DFT results

compound; symmetry; system; method; remark; highest-frequency Γ mode without LO–TO splitting [1/cm]; experimental value
RbLuTe2; #194; -; r²SCAN; without LO-TO splitting; 161; -
CaLaNi2Si4; #38; -; r²SCAN; without LO-TO splitting; 389; -
MgHgS2; #26; -; GGA-PBEsol; without LO-TO splitting; 348; -
YCoH6; #166; -; GGA-PBEsol; without LO-TO splitting; 2003; -
rhombohedral BaTiO3; R3m; -1.6% uniaxial strain along [1-100]; r²SCAN; without LO-TO splitting; 530; unstrained BaTiO3 (R3m): highest zone-centre phonon 522 cm⁻¹ (single crystal, Raman scattering)
LaInS2; #166; -; PET-MAD-S 1.6 (machine-learned potential); without LO-TO splitting; 273; -
SbS2; C2/m; -; r2SCAN+D3(BJ); without LO-TO splitting; 483; -
magnesium orthosilicate; #164; +1% (0001) biaxial strain; r²SCAN; without LO-TO splitting; 983; unstrained Mg2SiO4 (Fd-3m): highest zone-centre phonon 834 cm⁻¹ (Raman)
ZnPb4Se2Te3; #119; keeping the ZnHg4Se2Te3 lattice; r²SCAN; without LO-TO splitting; 240; -
baddeleyite-type TiO2; P21/c; -; r²SCAN; without LO-TO splitting; 795; TiO2 (rutile, P42/mnm): highest zone-centre phonon 826 cm⁻¹ (single crystal, B2g mode)
NaAg4Br5; #139; +1.6% biaxial strain in (001), no Poisson relaxation; MACE-MPA-0 (machine-learned potential); without LO-TO splitting; 135; -
PdSn2; #225; +1.5% [001] uniaxial strain; GGA-PBEsol; without LO-TO splitting; 143; -
MgTiIrZn; F-43m; -; PET-OMAD-S (machine-learned potential); without LO-TO splitting; 318; -
lanthanum copper oxysulfide; #67; -; GGA-PBEsol; without LO-TO splitting; 468; -
Ta3Nb2; I4/mmm; -; GGA-PBEsol; without LO-TO splitting; 196; -
GaAlN2; Pmmn; -; GGA-PBEsol; without LO-TO splitting; 675; -
Ag2Zn; #139; +2.4% biaxial strain in (100), no Poisson relaxation; optB88-vdW; "doubtful: the differences between the cells may be largely numerical noise or rounding; without LO-TO splitting"; 151; -
silicon carbide; #44; -; r²SCAN; without LO-TO splitting; 885; SiC (3C (zinc blende), F-43m): highest zone-centre phonon 797.5 cm⁻¹ (292 K, FTIR reflectance)
3R-LaCuO2; -; -; revPBE0; without LO-TO splitting; 633; highest zone-centre phonon 652 cm⁻¹ (3-layer polytype, powder, Raman)
MoO3-II; P21/m; -0.75% uniaxial strain along [001]; r2SCAN+rVV10; without LO-TO splitting; 1048; unstrained MoO3 (orthorhombic alpha, Pnma): highest zone-centre phonon 996 cm⁻¹ (300 K, micro-Raman)
MgZn3W4O16; P2; -; GGA-PBEsol; without LO-TO splitting; 888; -
TaVTi4Ga2; #139; +2% (001) biaxial strain; SevenNet-l3i5 (machine-learned potential); "doubtful: it relaxed to a cell whose proportions differ from the given one's by over 8%; without LO-TO splitting"; 270; -
CaPtLi2; #123; -; MACE-MPA-0 (machine-learned potential); without LO-TO splitting; 364; -
Ga6AlSb7; #160; -; r²SCAN; without LO-TO splitting; 326; -
VP4; C2/c; -; PET-OMat-S (machine-learned potential); without LO-TO splitting; 466; -
VCo; #221; -; HSE; without LO-TO splitting; 263; -
MgSeO4; I-4; -; BLYP; without LO-TO splitting; 718; -
MgP2; #33; -; r²SCAN; without LO-TO splitting; 466; -
Ga2Se2Te; I41md; -0.5% uniaxial strain along [001]; r²SCAN; without LO-TO splitting; 285; -
LiScRhSb; F-43m; -; PET-MAD-S 1.6 (machine-learned potential); without LO-TO splitting; 350; -
La2TiNbGe2; #115; +2% (001) biaxial strain; MACE-MPA-0 (machine-learned potential); without LO-TO splitting; 189; -
Al3Ga2N4As; R3m; -; SevenNet-l3i5 (machine-learned potential); "doubtful: it relaxed to a cell whose proportions differ from the given one's by over 8%; without LO-TO splitting"; 760; -